Simulation summary

crystal, symmetry, theory, remark, result, experiment
LaNi5O20Sr9, "I4, tetragonal", r²SCAN, the magnetic order is undecided, maximum on-site magnetic moment 0.46 μB; saturation magnetisation μ_0M_s 0.03 T; absolute value of the spin polarization at EF 43 %; min(E_non-FM) − EFM 0.0 meV per magnetic atom, -
L12 FeNi3, "Pm-3m, cubic", r²SCAN, -, maximum on-site magnetic moment 3.19 μB; saturation magnetisation μ_0M_s 1.43 T; absolute value of the spin polarization at EF 57 %; min(E_non-FM) − EFM 112 meV per magnetic atom, "ordered moment 2.75 μB (for Fe, neutron diffraction), saturation magnetisation 1.265 T (Cu3Au (L1_2) type, ordered, 298 K)"
KFeSe2, C2/c, r²SCAN, -, maximum on-site magnetic moment 3.51 μB; saturation magnetisation μ_0M_s 0.00 T; min(E_non-FM) − EFM -370 meV per magnetic atom, -
Cr3O6W, "R3, rhombohedral", r²SCAN+U, -, maximum on-site magnetic moment 2.50 μB; saturation magnetisation μ_0M_s 0.00 T; min(E_non-FM) − EFM -179.5 meV per magnetic atom, -
AgF2MoO4P, "Cmcm, orthorhombic", r²SCAN+rVV10, -, maximum on-site magnetic moment 0.97 μB; saturation magnetisation μ_0M_s 0.00 T; min(E_non-FM) − EFM -10 meV per magnetic atom, -
TiGeRuO6, P21/c, r²SCAN, -, maximum on-site magnetic moment 0.89 μB; saturation magnetisation μ_0M_s 0.00 T; min(E_non-FM) − EFM -63 meV per magnetic atom, -
Cu4Pd5Rb6S12, "C2/m, monoclinic", r²SCAN+rVV10, -, maximum on-site magnetic moment 0.36 μB; saturation magnetisation μ_0M_s 0.00 T; min(E_non-FM) − EFM -14 meV per magnetic atom, -
Ba2C, P21/c, r²SCAN, -, maximum on-site magnetic moment 0.61 μB; saturation magnetisation μ_0M_s 0.00 T; absolute value of the spin polarization at EF 0.00 %; min(E_non-FM) − EFM -8.5 meV per magnetic atom, -
La3SbSi3, "C2/m, monoclinic", r²SCAN, the magnetic order is undecided, maximum on-site magnetic moment 0.15 μB; saturation magnetisation μ_0M_s 0.02 T; absolute value of the spin polarization at EF 10 %; min(E_non-FM) − EFM 0.0 meV per magnetic atom, -
Ni3O5Zr, "P21/c, monoclinic", r²SCAN+U, -, maximum on-site magnetic moment 1.66 μB; saturation magnetisation μ_0M_s 0.00 T; min(E_non-FM) − EFM -91 meV per magnetic atom, -
Ca3MoO5, "P21/c, monoclinic", r²SCAN, the magnetic order is undecided, maximum on-site magnetic moment 1.09 μB; saturation magnetisation μ_0M_s 0.19 T; min(E_non-FM) − EFM 0.0 meV per magnetic atom, -
Br2MoO, "C2/m, monoclinic", r²SCAN+U+rVV10, -, maximum on-site magnetic moment 1.52 μB; saturation magnetisation μ_0M_s 0.00 T; min(E_non-FM) − EFM -12 meV per magnetic atom, -
BaMgMnN2, "P4/nmm, tetragonal", r²SCAN, -, maximum on-site magnetic moment 2.49 μB; saturation magnetisation μ_0M_s 0.00 T; min(E_non-FM) − EFM -201 meV per magnetic atom, -
cubic perovskite BaRuO3, Pm-3m, r²SCAN, -, maximum on-site magnetic moment 1.23 μB; saturation magnetisation μ_0M_s 0.39 T; absolute value of the spin polarization at EF 59 %; min(E_non-FM) − EFM 24 meV per magnetic atom, saturation moment per atom 0.16 μB (3C cubic perovskite)
GeIr2O7, "Pnna, orthorhombic", r²SCAN+rVV10, -, maximum on-site magnetic moment 0.30 μB; saturation magnetisation μ_0M_s 0.00 T; absolute value of the spin polarization at EF 0.00 %; min(E_non-FM) − EFM -16 meV per magnetic atom, -
IrMn7, "Fm-3m, cubic", r²SCAN, -, maximum on-site magnetic moment 3.84 μB; saturation magnetisation μ_0M_s 1.04 T; absolute value of the spin polarization at EF 77 %; min(E_non-FM) − EFM -277 meV per magnetic atom, -
MnSe3Zr, "P21/m, monoclinic", r²SCAN+rVV10, -, maximum on-site magnetic moment 4.30 μB; saturation magnetisation μ_0M_s 0.00 T; min(E_non-FM) − EFM -188 meV per magnetic atom, -
MnPTi, "Pnma, orthorhombic", r²SCAN, -, maximum on-site magnetic moment 2.32 μB; saturation magnetisation μ_0M_s 0.61 T; absolute value of the spin polarization at EF 54 %; min(E_non-FM) − EFM 38 meV per magnetic atom, -
Zn4MnO5, R3m, r²SCAN+U, -, maximum on-site magnetic moment 3.95 μB; saturation magnetisation μ_0M_s 0.00 T; min(E_non-FM) − EFM -134.5 meV per magnetic atom, -
AlCr2FeO6, "R3, rhombohedral", r²SCAN+U, -, maximum on-site magnetic moment 3.92 μB; saturation magnetisation μ_0M_s 0.12 T; min(E_non-FM) − EFM -87 meV per magnetic atom, -
Co2Sc2Se5, "Cm, monoclinic", r²SCAN+rVV10, -, maximum on-site magnetic moment 2.28 μB, -
Cu3O4, "P21/c, monoclinic", r²SCAN, the magnetic order is undecided, maximum on-site magnetic moment 0.21 μB; saturation magnetisation μ_0M_s 0.13 T; absolute value of the spin polarization at EF 52 %; min(E_non-FM) − EFM 2 meV per magnetic atom, -
V2FeIr, Immm, r²SCAN, the magnetic order is undecided, maximum on-site magnetic moment 2.78 μB; saturation magnetisation μ_0M_s 0.00 T; absolute value of the spin polarization at EF 0.00 %, -
α-PbO2-type F2Mn, -, r²SCAN+U+rVV10, -, maximum on-site magnetic moment 4.23 μB; saturation magnetisation μ_0M_s 0.00 T; min(E_non-FM) − EFM -18.6 meV per magnetic atom, "F2Mn (rutile, P42/mnm): ordered moment 4.98 μB (for Mn, extrapolated to 0 K)"